DFT results

SnSi5Ge6 [Cm]; GGA-PBEsol; calculated largest spacing between adjacent energy levels near the Fermi level 0.273 eV; calculated E_LUMO − E_HOMO 0.273 eV
trigonal Au3Bi3In2Sn [P3m1]; GGA-PBE; density of states within about 0.4 eV of the Fermi energy 0.431 states/eV per atom
ordered Sn0.75Ge0.25TeSe, 2D slab; PW91; density of states within about 0.4 eV of the Fermi energy 0.445 states/eV per atom
Si4GeSn3 [Pmm2]; PET-MAD-S 1.6 (machine-learned potential); average volume per atom 26 Å^3/atom
W2CuAl5 [Cmmm], under +1.6% of biaxial strain in the (110) plane; BLYP; density of states within about 0.4 eV of the Fermi energy 0.178 states/eV per atom
monoclinic BiSbSe2Br2 [P21/m], As substituting for Se (next to 3 Sb), substitution level 1/8; PET-OMat-S+D3(BJ) (machine-learned potential); energy of substitution 1.1 eV
trigonal YbMg2Bi2 [P-3m1], neutral Mg vacancy, (0001)-oriented, in-plane biaxial strain of -1.2%, supercell size 30 atoms; GGA-PBE; average outward movement of the atoms coordinating the defect site -0.106 Å; maximum atomic displacement in the host lattice 0.179 Å
B2 FeCo; DFT-LDA (remark: doubtful: it includes the strain energy of another functional's geometry); mixing energy relative to Fe and Co in the Im-3m structure -93.62 meV/atom
diamond (C), (110) surface, 5.0 Å thick hydrogen-passivated film; SCC-DFTB+LJ (tight binding); calculated E_g (direct) 7.948 eV; vs lab value: bulk C (Fd-3m): smallest direct gap = 7.3 eV (ultraviolet reflectance with Kramers-Kronig analysis)
tetragonal B4AsPSb2 [P-42m]; GGA-PBEsol; excess enthalpy over a mechanical mixture of P-4m2 B2AsSb and P-4m2 B2PSb 1.353 meV/atom
monoclinic PdNiTe4 [C2/m], (010) surface, 8.0 Å slab; SevenNet-l3i5 (machine-learned potential); surface energy γ 0.4 J m⁻²
hexagonal VB2, (11-20) surface, 7.5 Å slab; GGA-PBE; density of states within about 0.2 eV of the Fermi energy 0.355 states/eV per atom
TiPtSe3Te, 2D slab; r²SCAN (remark: doubtful); work function φ 4.5 eV
rutile VO2 [P42/mnm], (100) surface, 11.5 Å slab; GGA-PBEsol; work function φ 5.9 eV; vs lab value: VO2 (P21/c): work function = 4.81 eV
BaSrHfTiO6 [Pmmm]; GGA-PBE; electron band mass 0.68 m₀
full-Heusler Co2ZrGa; r²SCAN; density of states within about 0.4 eV of the Fermi energy 0.480 states/eV per atom; spin polarization near the Fermi level 43.45 %; maximum local spin moment 0.774 μB
monoclinic Te8Se [C2], (100) surface, 11.1 Å slab; GGA-PBE; ionization potential 4.7 eV
monoclinic CoNiPt6Si8 [Cm]; GGA-PBEsol; E_f -0.7 eV/atom
Ti2IrNiGe2 [Pmn21]; PET-OMat-S (machine-learned potential); G_Hill 70.97 GPa; Young's modulus (Voigt–Reuss–Hill average) 186.6 GPa
InGaSeTe [P3m1], Sb substituting for Te (next to 3 Ga), 1 in 8; SevenNet-0+D3(BJ) (machine-learned potential); energy of substitution 0.7 eV
trigonal Pt3SSe5 [P3m1], Sb substituting for Se (site 3 of 5), doped with 5% antimony; rev-vdW-DF2; density of states within about 0.4 eV of the Fermi energy 0.254 states/eV per atom
monoclinic As2S3 [C2/m], neutral As vacancy (3-fold site), 30-site supercell; PBE+D3; calculated largest spacing between adjacent energy levels near the Fermi level 0.942 eV; calculated E_LUMO − E_HOMO 0.000 eV; vs lab value: undoped As2S3 (monoclinic alpha (orpiment), P21/c): band gap = 2.7 eV (optical absorption)
HfZr2N3 [C2/m]; MACE-MPA-0 (machine-learned potential) (remark: without LO-TO splitting); maximum zone-center phonon frequency (no LO-TO splitting) 488 cm-1
TiTaC2 [R-3m], V substituting for Ta, 1 in 7; GGA-PBEsol; density of states within about 0.4 eV of the Fermi energy 0.313 states/eV per atom
Ga3PAsSb [P3m1], (11-20) surface, 8.1 Å film; r²SCAN; ionization potential 5.1 eV
monoclinic ordered YSc0.5In1.5N3 [C2], C substituting for N (site 3 of 3), doped with 16.7% carbon; r²SCAN; net magnetic moment of the simulation cell (spin only) 1 μB; maximum local spin moment 0.363 μB
orthorhombic Ga3As2Sb [Imm2]; HSE06@PBE; calculated E_g (direct) 0.799 eV
AlB2-type ScB2, (11-20) surface, 6.3 Å slab; DFT-LDA; density of states within about 0.2 eV of the Fermi energy 0.624 states/eV per atom
monoclinic InSbSeTe2 [Pm]; PBEsol+D3 (remark: doubtful: it includes the strain energy of another functional's geometry); E_f -0.2 eV/atom
tetragonal ordered In0.8Al0.2P0.8Sb0.2 [I-4], (100) surface, 14.0 Å slab; GGA-PBEsol; surface energy γ 0.8 J m⁻²
trigonal Ge2Sb2Se5 [P-3m1]; r2SCAN+rVV10; average volume per atom 25 Å^3/atom
BiSbSTe2 [R3m], sheet, 3 layers; PBE+D3(BJ); average distance from each atom to its closest neighbor 2.962 Å; height difference Δz between the highest and lowest atoms 26.42 Å; average interlayer distance d 9.744 Å